Calculated properties

Task: estimate the DFT-PBEsol result for ScBa2Au3O7 (Pmmm) (at 8 GPa).
Answer: lattice constant a 3.811 Å, lattice constant b 4.099 Å, lattice constant c 11.99 Å, density 9.067 g/cm³, mean distance to the nearest neighbour 2.147 Å and mean distance from the Au site to its first shell of neighbours 2.067 Å

Task: estimate the DFT-r2SCAN result for rock-salt CaS (Fm-3m) (at 0.5 GPa).
Answer: lattice constant a 5.689 Å, density 2.602 g/cm³, mean distance to the nearest neighbour 2.844 Å, shortest distance from S to its first shell of neighbours 2.844 Å, longest distance from S to its first shell of neighbours 2.844 Å and change in volume -0.793 %
When CaS (Fm-3m) at ambient pressure is measured, a = 5.695 Å (powder, 298 K) and the density is 2.61 g/cm³.

Q: What does DFT-PBEsol give for Ni2In3 (P-3m1) (16 GPa)?
A: The lattice constant a is 4.187 Å, the lattice constant c is 5.116 Å, the density is 9.874 g/cm³, the mean distance to the nearest neighbour is 2.535 Å, the shortest distance from Ni to its first shell of neighbours is 2.526 Å and the longest distance from Ni to its first shell of neighbours is 2.826 Å.
In the lab, Ni2In3 (P-3m1) at ambient pressure shows a = 4.39 Å (experimental value quoted from a crystallographic compilation).

Q: What does DFT (LDA) give for CaF2 (Fm-3m) (under biaxial strain of +0.5% in the (111) plane)?
A: The lattice constant a is 5.335 Å, the density is 3.415 g/cm³, the mean distance to the nearest neighbour is 2.300 Å, the shortest distance from Ca to its first shell of neighbours is 2.300 Å, the longest distance from Ca to its first shell of neighbours is 2.314 Å and the strain normal to the (111) plane is -0.478 %.
In experiments on CaF2 (Fm-3m), a = 5.46 Å (host lattice for dilute Eu2+ doping). In experiments on unstrained CaF2 (fluorite, Fm-3m), the density is 3.2 g/cm³ (colorless).

Task: estimate the DFT (LDA) result for In2S3 (I41/amd) (-1.5% biaxial strain in the (001) plane).
Answer: lattice constant a 7.454 Å, lattice constant c 32.86 Å, density 4.742 g/cm³, mean distance to the nearest neighbour 2.489 Å, shortest distance from In to its first shell of neighbours 2.449 Å and longest distance from In to its first shell of neighbours 2.642 Å
As measured, unstrained In2S3 (I41/amd) has a = 7.62, c = 32.36 Å (293 K, diffraction). As measured, unstrained In2S3 (β, I41/amd) has a density of 4.63 g/cm³ (300 K).

Task: estimate the DFT-PBEsol result for Zr3N2O3 (Cmcm) (+1% uniaxial strain along [001]).
Answer: lattice constant a 4.017 Å, lattice constant b 10.58 Å, lattice constant c 10.68 Å, density 5.118 g/cm³, mean distance to the nearest neighbour 2.095 Å and shortest distance from Zr to its first shell of neighbours 2.075 Å

Q: What does DFT-r2SCAN give for In3GaP2As2 (Cm) (+1% uniaxial strain along [010])?
A: The lattice constant a is 13.79 Å, the lattice constant b is 4.207 Å, the lattice constant c is 7.206 Å, the density is 5.051 g/cm³, the mean distance to the nearest neighbour is 2.488 Å and the shortest distance from In to its first shell of neighbours is 2.550 Å.

Task: estimate the PBE+U result for Sr7Ni2MnO12 (C2).
Answer: lattice constant a 9.559 Å, lattice constant b 9.705 Å, lattice constant c 6.778 Å and β of the conventional cell 92.10 °

Task: estimate the DFT-PBE result for Ruddlesden–Popper Li2SrNb2O7 (I4/mmm) (uniaxial strain ε = +0.5% along [001]).
Answer: lattice constant a 3.975 Å, lattice constant c 18.41 Å, density 4.557 g/cm³, mean distance to the nearest neighbour 2.046 Å, shortest distance from Li to its first shell of neighbours 2.078 Å and longest distance from Li to its first shell of neighbours 2.078 Å
As measured, unstrained Li2SrNb2O7 (I4/mmm) has a = 3.958, c = 18.011 Å (diffraction).

Task: estimate the DFT-PBE result for Si6GeC5 (P31m).
Answer: lattice constant a 5.597 Å, lattice constant c 5.315 Å, density 3.469 g/cm³, mean distance to the nearest neighbour 1.951 Å, shortest distance from Ge to its first shell of neighbours 2.275 Å and longest distance from Ge to its first shell of neighbours 2.292 Å

Q: What does DFT-PBEsol give for LuSi2NbO8 (I-4m2) (under biaxial strain of -1.5% in the (001) plane)?
A: The lattice constant a is 6.493 Å, the lattice constant c is 5.982 Å, the density is 5.952 g/cm³, the mean distance to the nearest neighbour is 1.704 Å, the shortest distance from Lu to its first shell of neighbours is 2.118 Å and the longest distance from Lu to its first shell of neighbours is 2.325 Å.

Q: What does DFT-PBEsol give for EuTe (Fm-3m) (uniaxial strain ε = +1% along [111])?
A: The lattice constant a is 6.381 Å, the density is 7.149 g/cm³, the mean distance to the nearest neighbour is 3.190 Å, the shortest distance from Eu to its first shell of neighbours is 3.190 Å, the longest distance from Eu to its first shell of neighbours is 3.190 Å and the mean transverse strain is -0.322 %.
Experimentally, unstrained EuTe (Fm-3m) has a density of 6.48 g/cm³. Experimentally, unstrained EuTe (rock salt, Fm-3m) has a = 6.598 Å (bulk).